In the lab, Ti2O3 (R-3c) shows a = 5.148, c = 13.63 Å (corundum type). Calculations on corundum-type titanium(III) oxide in R3̄c with r2SCAN meta-GGA yield a lattice parameter along the a axis of 5.102 Å and a c of 13.787 Å.
Calculations on K₂SiO₃ (potassium metasilicate) in P2₁/c with DFT (PBE) (remark: it relaxed far from the starting structure) yield a lattice parameter along the a axis of 6.321 Å, a unit-cell edge length b of 13.362 Å, a c of 15.942 Å and a β of 108.23 degrees.
Calculations on YTe₃ (yttrium tritelluride) in Cmcm with r2SCAN0 yield a lattice parameter along the a axis of 4.297 Å, a unit-cell edge length b of 26.103 Å and a c of 4.319 Å.
As measured, RbMnF3 (Pm-3m) has a = 4.25 Å. With BLYP, we obtain for perovskite RbMnF3 in Pm-3m a lattice parameter along the a axis of 4.340 Å.